Calculated properties

crystal	symmetry	case	lab value	functional	remark	result
orthorhombic B3Ti2V	Cmcm, No. 63	-	-	r²SCAN	-	phonon-limited resistivity at 300 K along the best direction 9.42 μΩ cm; ratio of the highest to the lowest resistivity by direction 3.66; phonon-limited resistivity at 77 K by Ziman's formula in r2SCAN 0.70 μΩ cm; rise of the phonon-limited resistivity with temperature at 300 K in r2SCAN 0.485 % per K; Drude lifetime of the electrons at 300 K in r2SCAN 15.0 fs; plasma energy in r2SCAN 4.30 eV
B2 zirconium cobalt	-	-	-	r²SCAN	-	root-mean-square Fermi velocity 5.64 10⁵ m/s; plasma frequency along a 5.11 eV; plasma frequency along b 5.11 eV; plasma frequency along c 5.11 eV
tetragonal AsCa4Li2O2Sb	P4/mmm, No. 123	-	-	r2SCAN+rVV10	-	energy of formation -1.97 eV/atom
hexagonal BNO12Ti6	P-6, No. 174	(11-20) slab	-	r²SCAN	may be polar	surface energy 1.05 J/m2
hexagonal Cu3Lu4Sn4Zn	P6_3/mmc, No. 194	-	-	r²SCAN	-	volume 21.5 Å³/atom
monoclinic BaHPSr	P2_1/c, No. 14	-	-	r²SCAN	-	electronic permittivity by r2SCAN 6.18
orthorhombic Fe2Ni	Immm, No. 71	-	-	r²SCAN	-	volume 11.6 Å³/atom
hexagonal Ba3Pd2S	P6_3/mmc, No. 194	-	-	r²SCAN	-	volume 33.7 Å³/atom
rhombohedral Mg3O8Sc4	R-3m, No. 166	-	-	r²SCAN	-	bulk modulus 148 GPa
rocksalt zirconium(III) nitride	Fm-3m, No. 225	-	ZrN (Fm-3m): plasma energy 7.66 eV (film, 295 K, Drude-Lorentz fit to published optical spectra)	r2SCAN, from the Fermi surface	-	mean plasma frequency 8.93 eV
tetragonal Pd2SrZn2	I4/mmm, No. 139	-	-	r²SCAN	-	energy of formation -0.56 eV/atom
trigonal Ag5O6Pb2	P-31m, No. 162	-	-	r²SCAN	-	net moment 0.00 μB/atom
hexagonal B2Mo3S9	P-62m, No. 189	-	-	r2SCAN+rVV10	-	energy of formation -0.78 eV/atom
monoclinic KO6VW	Cc, No. 9	-	-	DD-r2SCANH with spin-orbit coupling	-	excess of the least direct gap over the band gap by DD-r2SCANH 0.30 eV
tetragonal NiO4PdZn	P4_122, No. 91	-	-	r2SCAN+U	-	net moment 0.00 μB/atom
cubic Al6O13Ra4	I-43m, No. 217	temperature: 300	-	Boltzmann equation in PET-MAD, on a structure that the potential relaxed and DFT didn't	-	mean lattice thermal conductivity at 300 K by the Boltzmann equation in a learned potential 1.72 W/(m K); lattice thermal conductivity in its best direction at 300 K by the Boltzmann equation in a learned potential 1.72 W/(m K); lattice thermal conductivity in its worst direction at 300 K by the Boltzmann equation in a learned potential 1.72 W/(m K); ratio of the best direction's lattice thermal conductivity to the worst's at 300 K by the Boltzmann equation in a learned potential 1.00; mean lattice thermal conductivity with one isotope of each element at 300 K by the Boltzmann equation in a learned potential 1.72 W/(m K); mean width of the phonons, as a share of their frequency, at 300 K by the Boltzmann equation in a learned potential 3.48 %
MgCd	P4/mmm	spin-orbit: if heavy	-	phonons alone in r2SCAN, at 300 K	-	phonon-limited resistivity at 300 K in r2SCAN, with any correction for spin-orbit coupling 5.46 μΩ cm; mean free path of electrons at 300 K in r2SCAN, with any correction for spin-orbit coupling 17.4 nm
hexagonal Ga3In2O9Sm	P6_3cm, No. 185	-	-	HSE06	4f levels left out	calculated band gap 3.60 eV
monoclinic Mg2O3V	C2/m, No. 12	-	-	Boltzmann equation in r2SCAN+U	without scattering by spins	ratio of the best direction's lattice thermal conductivity to the worst's at 300 K by the Boltzmann equation in r2SCAN+U 1.25; lattice thermal conductivity in its worst direction at 300 K by the Boltzmann equation in r2SCAN+U 21.82 W/(m K); mean lattice thermal conductivity at 300 K by the Boltzmann equation in r2SCAN+U 24.67 W/(m K); mean lattice thermal conductivity in r2SCAN+U at 300 K in grains of 20 nm 8.5 W/(m K)
Gd2Ge2O7	Fd-3m	temperature: 300, mass of: Gd, mass: 45.0	-	Boltzmann equation in r2SCAN, with Gd's mass set to 45	without scattering by spins	lattice thermal conductivity along b at 300 K by the Boltzmann equation in r2SCAN, with one element's mass changed 7.63 W/(m K); lattice thermal conductivity along c at 300 K by the Boltzmann equation in r2SCAN, with one element's mass changed 7.63 W/(m K)
trigonal Ba2C6F5Sr	P3m1, No. 156	-	-	r²SCAN	-	contrast of the reflectance between polarisations at 633 nm 73 points; mean ε2 of the transitions between bands from 800 to 2500 nm 1.4; mean absorption of a small sphere in water from 700 to 1350 nm 40.8 μm² per μm³; mean absorption of a small sphere in water from 400 to 700 nm 3.0 μm² per μm³
orthorhombic CaIn2Rh	Cmcm, No. 63	-	-	r²SCAN	-	density 6.97 g/cm³; energy above competing phases -33 meV/atom; cohesive energy 3.71 eV/atom; states at Fermi level 0.46 per eV per atom
orthorhombic CaDy2N6Ta2W	Cmcm, No. 63	temperature: 300	-	Boltzmann equation in PET-OMat, on a structure that the potential relaxed and DFT didn't	-	mean lattice thermal conductivity at 300 K by the Boltzmann equation in a learned potential 21.94 W/(m K); lattice thermal conductivity in its best direction at 300 K by the Boltzmann equation in a learned potential 25.78 W/(m K); lattice thermal conductivity in its worst direction at 300 K by the Boltzmann equation in a learned potential 18.36 W/(m K); ratio of the best direction's lattice thermal conductivity to the worst's at 300 K by the Boltzmann equation in a learned potential 1.40; mean lattice thermal conductivity with one isotope of each element at 300 K by the Boltzmann equation in a learned potential 22.93 W/(m K); mean width of the phonons, as a share of their frequency, at 300 K by the Boltzmann equation in a learned potential 0.47 %
AgMgBe2AlTe5	P1	-	-	r2SCAN+rVV10	-	density 4.94 g/cm³; energy above competing phases 34 meV/atom; cohesive energy 3.42 eV/atom